DFT results

At the HSE06 with spin-orbit coupling level, rubidium tetrachloroaurate (RbAuCl<sub>4</sub>) (C2/c, #15) (on the r2SCAN+rVV10 structure) shows a calculated electronic band gap of 3.1 eV. In experiments on RbAuCl4 (C2/c), the optical gap is 2.37 eV (layered ABX4 type, monoclinic, powder absorption spectroscopy). At the revPBE+D3 level, rutile tin dioxide (P4<sub>2</sub>/mnm, #136) shows an elastic constant C<sub>33</sub> of 383 GPa, an elastic constant C<sub>44</sub> of 87.4 GPa and an elastic constant C<sub>66</sub> of 190 GPa. In experiments on it, the C33 is 449.6 GPa (single crystal), the C44 is 103 GPa (single crystal, ultrasonic pulse superposition) and the C66 is 207.4 GPa (cassiterite (rutile structure), 298 K). At the HSEsol level, γ-Si3N4 (Fd-3m) shows a calculated minimum direct band gap of 4.79 eV. In experiments on Si3N4 (Fd-3m), the band gap is 4.85 eV (powder, soft X-ray emission and absorption). At the r²SCAN+D3 level, iodine monochloride (ICl) (P2<sub>1</sub>/c, #14) shows a unit-cell parameter a of 12.010 Å, a b lattice parameter of 4.338 Å, a unit-cell edge length c of 11.736 Å and an interaxial angle β of 115.92 deg. According to r²SCAN+D4, grossite calcium dialuminate has a unit-cell parameter a of 12.813 Å, a b lattice parameter of 8.852 Å, a unit-cell edge length c of 5.436 Å and an interaxial angle β of 106.41 deg. Experiment gives it a = 12.894, b = 8.89, c = 5.449 Å (powder, X-ray diffraction, on the paper's own axes). At the BLYP level, monazite-(Nd) (neodymium phosphate) shows a ΔE<sub>f</sub> of -3.0 eV per atom. When it is measured, the formation enthalpy is -1965 kJ/mol (monazite, powder, 298.15 K, high temperature drop solution calorimetry). At the an optimally tuned hybrid with spin-orbit coupling level, hexagonal cadmium sulfide (on the r2SCAN+rVV10 structure) shows a calculated electronic band gap of 2.7 eV. As measured, it has a band gap of 2.4 eV (greenockite). At the r²SCANh level, rubidium tetrachlorocuprate (Rb<sub>2</sub>CuCl<sub>4</sub>) (Cmce, #64) shows a V/N of 29 Å³ per atom. In the lab, it shows a volume of 28.70 Å³/atom (diffraction). According to r2SCAN, zirconium silicate (ZrSiO<sub>4</sub>) (I4<sub>1</sub>/amd, #141) has a cohesive energy of 7.02 eV per atom. According to HSE06+D3, K4Ge(P2S6)2 (C2/c) has a V/N of 24 Å³ per atom. When it is measured, the volume is 25.91 Å³/atom (293 K, diffraction). According to r²SCAN+rVV10, NaBaP<sub>3</sub>O<sub>9</sub> (P2<sub>1</sub>2<sub>1</sub>2<sub>1</sub>, #19) has a unit-cell parameter a of 5.698 Å, a b lattice parameter of 11.010 Å and a unit-cell edge length c of 12.233 Å. In the lab, it shows a = 5.785, b = 11.055, c = 12.278 Å (diffraction, on the paper's own axes). According to RPA, Ni<sub>2</sub>TiIn (Fm-3m, #225) (on the r2SCAN structure) (remark: from hcp Ti and fcc In) has a ΔE<sub>f</sub> of -0.4 eV per atom. When Ni2TiIn (Fm-3m) is measured, the formation enthalpy is -114 kJ/mol (by high-temperature direct reaction calorimetry). At the DD-r²SCANH with spin-orbit coupling level, wolframite indium tantalate (P2/c, #13) (on the r2SCAN structure) shows a calculated minimum direct band gap of 6.39 eV. At the AM05 level, argyrodite-type Ag<sub>7</sub>AsS<sub>6</sub> shows a V/N of 20 Å³ per atom. In the lab, Ag7AsS6 (P213) shows a volume of 20.52 Å³/atom (diffraction). According to r²SCANh, cubic perovskite strontium germanate has an elastic constant C<sub>33</sub> of 346 GPa, an elastic constant C<sub>44</sub> of 169 GPa and an elastic constant C<sub>66</sub> of 169 GPa. At the optB86b-vdW level, Cs<sub>2</sub>Ba<sub>3</sub>(P<sub>2</sub>O<sub>7</sub>)<sub>2</sub> (P2<sub>1</sub>2<sub>1</sub>2<sub>1</sub>, #19) shows a V/N of 18 Å³ per atom. Measurements on it find a volume of 17.60 Å³/atom (296 K, diffraction). At the revPBE+D3 level, YNiSi<sub>3</sub> (Cmmm, #65) shows a ΔE<sub>f</sub> of -0.8 eV per atom. At the rVV10 level, chalcopyrite cadmium germanium arsenide shows a V/N of 27 Å³ per atom. According to optB86b-vdW, half-Heusler LuPtBi has a longitudinal sound speed c<sub>l</sub> of 3.43 km/s, a transverse speed of sound of 1.78 km/s and a Debye temperature of 205 K. Measurements on it find a Debye temperature of 190 K (cubic half-Heusler, calorimetric, specific heat). At the r2SCAN level, nickel tungstate (NiWO<sub>4</sub>) (P2/c, #13) shows a unit-cell parameter a of 4.581 Å, a b lattice parameter of 5.665 Å and a unit-cell edge length c of 4.905 Å. In experiments on it, a = 4.599, b = 5.664 Å (monoclinic wolframite, 300 K, powder XRD, on the paper's own axes). At the r²SCANh level, CeIn<sub>3</sub> (Pm-3m, #221) shows a unit-cell parameter a of 4.716 Å. Measurements on it find a = 4.687 Å. According to r²SCAN0, Nb<sub>3</sub>Au (Pm-3n, #223) has a unit-cell parameter a of 5.202 Å. In the lab, Nb3Au (Pm-3n) shows a = 5.2 Å (A15). According to OFR2, titanium nitride (TiN) has an elastic constant C<sub>33</sub> of 631 GPa, an elastic constant C<sub>44</sub> of 173 GPa and an elastic constant C<sub>66</sub> of 173 GPa. Measurements on it find a C44 of 163 GPa (cubic). According to PBE+U, huntite-type gadolinium iron borate has a bulk modulus B<sub>0</sub> of 158 GPa.